[r²SCAN+U] Ni7O8 (Cmmm): atomic volume = 9.6 Å^3/atom
[r²SCAN+rVV10] NbO4V (I4_1md): atomic volume = 10.9 Å^3/atom
[r²SCAN] CaCu2O4Sr (P4/mmm): atomic volume = 12.4 Å^3/atom
[r²SCAN] cadmium(II) telluride (CdTe) (P6_422): atomic volume = 31.4 Å^3/atom; vs lab value: CdTe (F-43m): volume 34.01 Å³/atom (diffraction)
[r²SCAN] Ga2S11Sn5 (P-3m1): atomic volume = 23.8 Å^3/atom
[r²SCAN+U] MnHPO4 (Cc): atomic volume = 10.8 Å^3/atom
[PBE] AlGd6Zn (P4/mmm): atomic volume = 28.5 Å^3/atom
[r²SCAN] KMgNiF7 (C2/m): atomic volume = 13.0 Å^3/atom